Calculated properties

[PBE0] SrAl2PbO6 (strontium aluminum lead oxide) (space group R32), at p = 12 GPa: computed electronic band gap = 1.80 eV
[PBE] PbCaTiZrO6 (space group F-43m): computed electronic band gap = 2.48 eV
[GW (G0W0 from PBE)] NaMgAs (sodium magnesium arsenide) (space group P4/nmm), uniaxially strained by -1.5% along [100], zero transverse strain: computed electronic band gap = 1.87 eV
[HSEsol] ZrSi2O6 (space group C222): computed electronic band gap = 6.62 eV
[PBEsol] LaYPt4Ge4 (lanthanum yttrium platinum germanide) (space group P4mm): computed electronic band gap = 0.00 eV
[HSE06@PBE] Al2BN3 (space group P3m1): computed electronic band gap = 5.73 eV
[revTPSS] D022 Ni3V: computed electronic band gap = 0.00 eV
[rev-vdW-DF2] MoWS2Se2 (space group P-6m2), biaxially strained by -1% in the (0001) plane: computed electronic band gap = 0.68 eV [lab value: MoWS2Se2 (alloy, P63/mmc): optical gap = 1.74 eV (nanostructure, UV-Vis absorbance)]
[PBE0@PBE] In2GaAlP4 (indium gallium aluminum phosphide) (space group I-4), biaxially strained by +2% in the (100) plane: computed electronic band gap = 2.68 eV [lab value: unstrained Al0.25Ga0.25In0.5P (alloy, F-43m): band gap = 2.25 eV (disordered alloy, at direct-indirect crossover composition)]
[PBE] NiAs-type molybdenum mononitride, at p = 2.5 GPa: computed electronic band gap = 0.00 eV [lab value: MoN (phase not stated) at ambient pressure: band gap = 0 eV (a metal, no gap)]
[HSE06] ordered Sc0.5In0.5N (space group P-3m1): computed electronic band gap = 1.78 eV
[GW (G0W0 from PBE)] ordered Sn0.5Si0.5O2 (space group Cmmm), biaxially strained by -1% in the (001) plane: computed electronic band gap = 4.39 eV